Computed values

Formula	Space group	Case	Functional	Theoretical band gap [eV]	experiment
Al3InPSb3	R3m, No. 160	-1% uniaxial strain along [11-20]	DD-r²SCANH+SOC	0.91	-
GaInAt6	C2, No. 5	-	HSE06+D3(BJ)	1.20	-
ZnAgNi2	Fm-3m, No. 225	at 16 GPa	DFT-HSE06	0.00	-
CuMgP	F-43m, No. 216	-	TPSS	0.83	-
Na2LaScSeS3	Pm	-	DFT-HSE06	2.84	-
ZrBaN2	I-42d, No. 122	-	M05-2X	5.67	ZrBaN2 (P4/nmm): band gap = 1.97 eV (polycrystal, optical absorption edge)
Tl2LaAcSe2S2	P2/m, No. 10	+0.75% shear strain between [010] and [100]	DFT-PBEsol	1.71	-
fcc iridium	Fm-3m, No. 225	+0.8% uniaxial strain along [110]	HISS	0.00	unstrained Ir (Fm-3m): band gap = 0 eV (a metal, no gap)